First-principles data

formula & space group & system & theory & remark & result & experiment \\
\hline
GaAlO3 & R3c & - & HSE06 & - & calculated band gap 5.92 eV & GaAlO3 (alloy, R-3c): band gap 6.45 eV (film, XPS energy-loss onset) \\
SrPb$_{3}$Te$_{2}$I$_{4}$ & No. 164 & - & vdW-DF3-opt2 & - & density ρ 6.16 g/cm^3; signed distance to the hull of all other phases (positive above) 12 meV atom⁻¹ & - \\
OsHg$_{3}$ intermetallic & No. 221 & - & anisotropic Eliashberg theory in PBEsol & - & T$_{c}$ obtained by solving the anisotropic Eliashberg equations 0.0 K & - \\
InGeS & No. 166 & - & r²SCAN+rVV10 & - & enthalpy of formation -0.46 eV per atom & - \\
SrSnN2 & I-42d & - & r²SCAN, averaged at 300 K & - & direction-averaged hole mass 1.00 m_0 & - \\
ThRh2B2 & I4/mmm & - & GGA-PBEsol & - & enthalpy of formation -0.67 eV per atom & - \\
Li$_{4}$Zn$_{5}$Si$_{3}$ (lithium zinc silicide) & No. 187 & - & r²SCAN+rVV10, from the optical spectrum & - & Drude plasma energy ħω_p 5.24 eV & - \\
LaInSiS$_{4}$ & No. 33 & - & r²SCAN & - & enthalpy of formation -1.35 eV per atom & - \\
AcIn intermetallic & No. 221 & - & r²SCAN & - & density ρ 8.18 g/cm^3; E$_{coh}$ 3.52 eV per atom; density of states at the Fermi level 0.59 per eV per atom & - \\
TlSbS2 & Cm & - & r²SCAN+rVV10 & - & density ρ 6.36 g/cm^3; signed distance to the hull of all other phases (positive above) 44 meV atom⁻¹; E$_{coh}$ 3.20 eV per atom & TlSbS2 (weissbergite, P-1): density 5.79 g/cm³ \\
Ti$_{2}$TcRu intermetallic & No. 123 & - & r²SCAN & - & ρ(300 K) 9.5 uOhm cm & - \\
NbS$_{2}$F$_{2}$ & No. 2 & - & r²SCAN+D4 & - & density ρ 3.85 g/cm^3; signed distance to the hull of all other phases (positive above) 16 meV atom⁻¹ & - \\
LiPd$_{2}$Te (lithium palladium telluride) & No. 225 & - & r²SCAN & - & enthalpy of formation -0.51 eV per atom & - \\
CaZnPCl & P63mc & - & HSE06 & - & calculated band gap 2.44 eV & - \\
ScHfNi$_{2}$H$_{6}$ (scandium hafnium nickel hydride) & No. 38 & - & PBEsol, at 300 K with vibrations & - & vibrationally corrected PBEsol equilibrium volume at 300 K 7.77 A^3/atom & - \\
Na$_{2}$HfF$_{6}$ (sodium hafnium fluoride) & No. 162 & - & r²SCAN, of the electrons alone, at long wavelengths & - & refractive index n 1.416; refractive index anisotropy (Δn) 0.004 & - \\
CaBe$_{2}$P$_{2}$ (calcium beryllium phosphide) & No. 164 & temperature: 300, carriers: holes, doping: 19 & r²SCAN's bands with HSE06's correction to the gap (without spin-orbit coupling) & - & calculated electronic band gap of the bands employed 1.37 eV & - \\
FeGa$_{2}$Te$_{4}$ (iron gallium telluride) & No. 82 & - & r²SCAN+rVV10, averaged at 300 K & - & direction-averaged hole mass 3.26 m_0 & - \\
Re2Se3S & P-1 & - & r²SCAN+rVV10 & - & mean atomic volume 20.4 A^3/atom & - \\
PbAl$_{2}$I$_{2}$Br$_{6}$ & No. 12 & - & r²SCAN+rVV10 & without LO-TO splitting & highest optical phonon frequency at Γ 389 1/cm & - \\
Na$_{2}$Sb (sodium antimonide) & No. 189 & - & r²SCAN, for the best-conducting or the mean polarisation & - & photon energy at which the imaginary part of the interband dielectric function reaches 1 (highest-conductivity polarization or polarization average) 0.33 eV; lowest plasmon energy (best-conducting or mean polarization) 2.67 eV & - \\
Ca$_{4}$Tl$_{3}$F$_{2}$ (calcium thallium fluoride) & No. 139 & - & r²SCAN+rVV10 & - & magnetic moment per atom 0.00 μB/atom & - \\
KAlF$_{4}$ (potassium aluminum fluoride) & No. 63 & - & r²SCAN & - & ε$_{∞}$ 1.90 & - \\
LuSeBr & Pmmn & - & a calculation of effective masses (r²SCAN on HSE06+D3's structure, without spin-orbit coupling) & - & smallest principal effective mass of holes 0.34 m_0; splitting between the top two valence bands at the VBM 0.17 eV; minimum energy separation to the next conduction band for states near the CBM 0.00 eV; minimum energy spacing between the highest and second-highest valence bands near the band edge 0.11 eV & - \\